Simulation summary

At the HSE03 level, ordered HfTe0.5Se0.5 [#187] shows a density of states within about 0.2 eV of the Fermi level of 0.250 states/eV per atom and a mean Fermi velocity of 4.828 10⁵ m/s.
At the r²SCAN level, HfTiZr2O2 [P1] (at 6 GPa) shows a lattice constant a of 5.949 Å, a lattice constant b of 5.951 Å, a lattice constant c of 6.298 Å, a density of 8.437 g/cm³, a mean distance to the nearest neighbour of 2.215 Å and a shortest distance from Zr to its first shell of neighbours of 2.234 Å.
According to PET-OMat-S+D3(BJ) (machine-learned potential), Cd2BeSSe2 [#8] has a lowest optical phonon at the zone centre (negative if imaginary) of 45.46 cm⁻¹.
According to HSE, Fe2Pt [P-3m1] has a density of states within about 0.2 eV of the Fermi level of 0.366 states/eV per atom, a spin polarisation near the Fermi level of -41.13 % and a largest spin moment on one atom of 3.472 μB.
According to r2SCAN+rVV10, Ag2BaC2O6 [#147] has a density of 4.776 g/cm³, a mean distance to the nearest neighbour of 1.594 Å, a lattice constant a of 5.570 Å, a lattice constant c of 6.122 Å and a mean distance from the Ba site to its 6 nearest neighbours of 2.642 Å.
At the rVV10 level, Ga2Se2Te [#160] shows a volume of 24.8 Å³ per atom. Experiment gives Ga2Se2Te (I41md) a volume of 28.26 Å³/atom (diffraction).
According to HSE, KAsH4 [#5] (at the lattice parameters of RbAsH4) has a computed band gap of 2.61 eV.
At the HSE level, ZrGa [Cmcm] shows a formation energy of -0.73 eV per atom.
According to GGA-PBEsol, ScCaNaF6 [#143] has a volume of 11.2 Å³ per atom.
At the r2SCAN+D3(BJ) level, CF3I [#64] (pressurized to 1.5 GPa) (remark: without LO-TO splitting) shows a highest zone-center phonon frequency of 1176 cm⁻¹.
According to MACE-MPA-0 (machine-learned potential), wolframite-type gallium orthoniobate has a lowest optical phonon at the zone centre (negative if imaginary) of 117.7 cm⁻¹.
At the r²SCAN level, ScPt6Ga [P4/mmm] shows a bulk modulus of 229 GPa.
At the SOGGA level, Sn4CuPt3Sr2 [#115] shows a formation energy of -0.69 eV per atom.
At the GGA-PBEsol level, TaPb2ScO6 [#123] (pressurized to 8 GPa) shows a volume of 12.8 Å³ per atom.
According to HSE12s, Ni4CoPd4 [#139] has a net magnetic moment of 0.76 μB per atom.
At the OFR2 level, SnRb2Cl4I2 [#139] shows a hole mass (harmonic mean over directions) of 1.096 m_e and a median energy of the optical transitions of 7.626 eV.